* Na2LaSbTe2S2 [P2/m]: HSEsol computed band gap E_g 1.61 eV
* (100)-oriented Fe4Ni5 surface [I4/mmm, #139], 3.8 Å thick film: GGA-PBEsol surface energy 2.75 J m⁻²
* In4Ga4SiP5Sb2 [Cm, #8], small pair separation: optPBE-vdW (remark: doubtful) pair association energy (negative favors association) -0.379 eV
* HfZrTaS6 [Cm], sheet, 1 layer: r²SCAN+D3(BJ) density of states N(E) averaged over approximately E_F ± 0.2 eV 0.325 states/eV per atom
* manganese tungstate [Cmcm, #63], neutral W self-interstitial, supercell of 36 atoms: r²SCAN+rVV10 (remark: not the ground state) computed largest energy gap near the Fermi level 0.760 eV, computed HOMO-LUMO energy gap ΔE_HL 0.760 eV
* Cs3KS2 [P-4m2, #115], O substitutional on S, site fraction 1/8: MACE-MPA-0+D3(BJ) (machine-learned potential) substitutional energy 0.21 eV
* (10-10)-oriented Pd6SnTe2 surface [P-62m, #189], 19.3 Å thick film: HSE E_vac − E_F 4.61 eV
* (11-20)-oriented Zn4SSe2Te surface [R3m, #160], 4.0 Å thick film: r²SCAN electron affinity χ 2.98 eV
* Zn4STe3 [Amm2], neutral S vacancy, 32-atom cell: GW (G0W0@PBEsol) computed largest energy gap near the Fermi level 1.592 eV, computed HOMO-LUMO energy gap ΔE_HL 1.592 eV
* RuIr3O8 [R-3, #148]: HSE density of states N(E) averaged over approximately E_F ± 0.4 eV 0.491 states/eV per atom
* Y8P3Se4S [R-3m, #166], neutral Y vacancy (next to 2 P, 1 S and 3 Se), supercell of 32 atoms: HSE density of states N(E) averaged over approximately E_F ± 0.4 eV 0.278 states/eV per atom
* In3P2As [C2], neutral P-on-In antisite (site 1 of 3), 36-atom cell: RS-DDH (remark: doubtful: the step to a band edge, which was taken from another method's bands, may not hold here) computed largest energy gap near the Fermi level 0.722 eV, computed HOMO-LUMO energy gap ΔE_HL 0.722 eV
* (100)-oriented TiCo5 surface [Cmmm, #65], 5.2 Å thick film: r²SCAN (remark: doubtful) net spin moment 1.25 μ_B/atom
* rhombohedral aluminum carbide: optB88-vdW computed largest energy gap near the Fermi level 1.450 eV, computed HOMO-LUMO energy gap ΔE_HL 1.450 eV [experimental value: band gap 2.3 eV (single crystal, optical absorption)]
* KNaAu2Se2 [Amm2, #38], neutral Na self-interstitial, pure-element reservoirs, 24-atom supercell: r²SCAN+D3(BJ)-ATM formation energy E_f 0.67 eV
* (100)-oriented RhCo8 surface [I4/mmm, #139], 14.9 Å thick film: GGA-PBEsol average nearest-neighbor distance 2.405 Å, film thickness t from the outermost nuclear positions 13.47 Å, shortest interatomic contact 2.318 Å
* (10-10)-oriented MoIr3 surface [P6_3/mmc, #194], 4.7 Å thick film: GGA-PBEsol density of states N(E) averaged over approximately E_F ± 0.2 eV 1.213 states/eV per atom
* Cu5SbAs2Se8 [P1, #1], middle pair: optPBE-vdW density of states N(E) averaged over approximately E_F ± 0.4 eV 0.454 states/eV per atom
* BiInF6 [R-3, #148], neutral Bi vacancy, supercell of 32 atoms: HSE computed largest energy gap near the Fermi level 4.381 eV, computed HOMO-LUMO energy gap ΔE_HL 0.000 eV
* Mg2PbMnO6 [R3, #146]: PBEsol+U net spin moment 0.30 μ_B/atom
* CoAg2Cu3 [P-3m1]: r²SCAN net spin moment 0.32 μ_B/atom
* (010)-oriented RhCu5 surface [C2/m, #12], 3.6 Å thick film: GGA-PBEsol density of states N(E) averaged over approximately E_F ± 0.2 eV 0.668 states/eV per atom
* Y6Co3PdAu2C3 [C2/m]: r²SCAN average distance between Pd and its 8 nearest neighbours 3.061 Å, average distance between Au and its 8 nearest neighbours 3.083 Å
* Ca5PdGa2 [Fmmm], In substituting for Ga, 1 in 8: OFR2 density of states N(E) averaged over approximately E_F ± 0.4 eV 0.754 states/eV per atom
* Sr2Bi2O2Te3 [C2/m, #12], neutral He interstitial, supercell of 27 atoms: evGW@r²SCAN computed largest energy gap near the Fermi level 1.615 eV, computed HOMO-LUMO energy gap ΔE_HL 1.615 eV
* PdGeSe4, neutral Se vacancy (next to 2 Ge and 1 Pd) in a sheet, supercell of 36 atoms: HSE computed HOMO-LUMO energy gap ΔE_HL 0.639 eV
* rubidium hexafluororuthenate(V) [R-3m, #166], (11-20) slab, 7.8 Å thick film: r²SCAN electron affinity χ 6.40 eV
* Cd5HgSe3Te3 [P3m1], neutral Se vacancy (site 2 of 3), 36-atom cell, from the pure elements: MACE-MPA-0 (machine-learned potential) formation energy E_f 2.81 eV
* VSn4S3Se7 [P3m1, #156], Sb substitutional on Sn (site 2 of 4), site fraction 1/12: HISS largest on-site spin moment 2.051 μ_B
* TiPdSi [Pnma], Pt substituting for Pd, 1 in 8: GGA-PBEsol computed HOMO-LUMO energy gap ΔE_HL 0.000 eV
* ZrGaAl [Pnma, #62], neutral antisite Zr on the Ga sublattice, pure-element reservoirs, 24-atom supercell: LDA (remark: doubtful: it includes the strain energy of another functional's geometry) formation energy E_f 2.74 eV
* NbW3Mo2 [P4/mmm, #123], vanadium substitutional on W (next to 8 W), site fraction 1/12: SOGGA density of states N(E) averaged over approximately E_F ± 0.4 eV 0.478 states/eV per atom